DFT results

NbW2Te6 [Cm] was studied in BEEF-vdW, where its density of states within about 0.2 eV of the Fermi level equals 0.488 states/eV per atom. Within WC, SnCo2Hf [Pm-3m] (remark: doubtful) is found to have a net magnetic moment of 0.32 μB/atom. In the lab, SnCo2Hf (Fm-3m) shows a saturation moment per atom of 0.5025 μB (polycrystal, SQUID magnetometry). Within TASK, lithium niobate-type ZnGeO3 (under an applied pressure of 1.5 GPa) is found to have a hole mass (harmonic mean over directions) of 2.449 m_e. Within DFT-r2SCAN, GeSiC [I-4m2] is found to have a lattice constant a of 3.383 Å, a lattice constant c of 14.66 Å, a density of 4.462 g/cm³ and a mean distance to the nearest neighbour of 2.033 Å. TaPt2Se3Te3 [P3m1] (on the lattice of VPt2Se3Te3) was studied in rev-vdW-DF2, where its density of states within about 0.2 eV of the Fermi level equals 0.463 states/eV per atom. gamma-UNa2F6 was studied in DFT-r2SCAN, where its volume equals 13.8 Å³/atom. When UNa2F6 (P3) is measured, the volume is 13.01 Å³/atom (diffraction). Within rMS-RPBEl, CB4Cl6O [R3m] ([0001], [11-20] shear strain component = +4.5%) (remark: doubtful: the result may have an error that comes from the set-up or the analysis) is found to have a mean electron effective mass of 3.37 m_e. Within DFT-r2SCAN, W7O6F30 [R-3] (remark: doubtful: it includes the strain energy of another functional's geometry) is found to have a formation energy of -2.77 eV/atom. Zn2Be2STe3 [Pmm2] (under an applied pressure of 1.5 GPa) was studied in B1WC, where its calculated band gap equals 2.36 eV. Within r2SCAN+D3(BJ), SiP2O6F2 [P-3] ((0001)-plane biaxial strain: +1.5%, cell clamped out of plane) is found to have a mean electron effective mass of 0.55 m_e. Pt3CrTe8 [C2/m] was studied in r2SCAN+rVV10 (remark: doubtful: it includes the strain energy of another functional's geometry), where its formation energy equals -0.41 eV/atom. Within PET-OMat-S (machine-learned potential), SnW3Ti2 [Cmmm] is found to have a formation energy of 0.20 eV/atom. Al6Ru2Nb [Fmmm] was studied in mBEEF, where its density of states within about 0.2 eV of the Fermi level equals 0.463 states/eV per atom, its spin polarisation near the Fermi level equals -3.67 % and its largest spin moment on one atom equals 0.982 μB. MoTe2 [P63mc] was studied in DFT-HSE06 (remark: doubtful: it includes the strain energy of another functional's geometry), where its formation energy equals -0.12 eV/atom. As measured, MoTe2 (P21/m) has a formation enthalpy of -84 kJ/mol (powder, 298.15 K, quoted from O'Hare and Hope). Zr6Ag7F31 [R-3] (uniaxially strained by +0.5% along [11-20]) was studied in GW (G0W0@r2SCAN), where its calculated band gap equals 5.83 eV. Within DFT-r2SCAN, orthorhombic Ni4B3 (under an applied pressure of 3 GPa) is found to have a volume of 8.1 Å³/atom. When Ni4B3 (Pnma) at ambient pressure is measured, the volume is 8.36 Å³/atom (diffraction). Ir4VGe3 [I4/mmm] was studied in SCAN, where its density of states within about 0.2 eV of the Fermi level equals 0.378 states/eV per atom, its spin polarisation near the Fermi level equals 35.32 % and its largest spin moment on one atom equals 1.713 μB. Within PET-OMat-S (machine-learned potential), TiMn4Mo5 [P4/mmm] is found to have a lowest optical phonon at the zone centre (negative if imaginary) of 63.56 cm⁻¹. Within DFT-r2SCAN, RbYSe2 [R-3m] is found to have a formation energy of -2.05 eV/atom. Within vdW-DF, SiGe [I-4] is found to have a hole mass (harmonic mean over directions) of 0.153 m_e. InSb4Te7 [P-3m1] was studied in optB88-vdW, where its density of states within about 0.4 eV of the Fermi level equals 0.256 states/eV per atom. Within HSE12, RhNiCs2S4 [P2/c] is found to have a largest spin moment on one atom of 1.404 μB. Within SCAN+rVV10, hR24-WB3 [R-3m] is found to have a volume of 9.0 Å³/atom. Within PET-OMAD-S (machine-learned potential), ZnAg4La5 [P4/mmm] (remark: doubtful: it relaxed to a cell whose proportions differ from the given one's by over 8%) is found to have a volume of 26.2 Å³/atom. Within OFR2, CaIrIn2 [Cmcm] is found to have a volume of 21.9 Å³/atom. Within DFT-r2SCAN, Sn3CuRh [I4mm] is found to have a formation energy of 0.01 eV/atom. PdCrP [P-62m] (FM configuration) was studied in rVV10, where its net magnetic moment equals 1.03 μB/atom. scheelite-type VScO4 [I41/a] was studied in DD-r2SCANH, where its calculated smallest direct gap equals 4.347 eV. Measurements on VScO4 (I41/amd) find an optical gap of 3.49 eV (77 K, lowest band of the luminescence excitation spectrum). HgSn2Pb2S5 [Cm] was studied in PET-OMat-S (machine-learned potential), where its shear modulus (Hill average) equals 17.60 GPa, its Young's modulus (Hill average) equals 44.76 GPa, its Poisson's ratio (Hill average) equals 0.271, its longitudinal speed of sound in a polycrystal equals 2.973 km/s, its transverse speed of sound in a polycrystal equals 1.666 km/s and its elastic Debye temperature equals 185.1 K. AuNi6Pt [P4/mmm] ((001) in-plane biaxial strain of -1.5%) was studied in DFT-PBEsol, where its volume equals 11.7 Å³/atom. A two-dimensional crystal of SnZrSSe3 (uniaxial ΔL/L_0 = +2% along the in-plane direction orthogonal to a shortest lattice vector) was studied in DFT-r2SCAN, where its lattice constant a equals 3.756 Å, its lattice constant b equals 6.840 Å, its mean distance to the nearest neighbour equals 2.577 Å, its height between the outermost atoms equals 3.138 Å, its shortest distance from Sn to its first shell of neighbours equals 2.592 Å and its longest distance from Sn to its first shell of neighbours equals 3.258 Å. Na3TeF [Pm-3m] ((001) in-plane biaxial strain of +1%) was studied in DFT-PBEsol, where its hole mass (harmonic mean over directions) equals 0.770 m_e, its energy relative to the unstrained cell equals 0.612 meV/atom and its mean in-plane stress, positive in tension equals 0.654 GPa.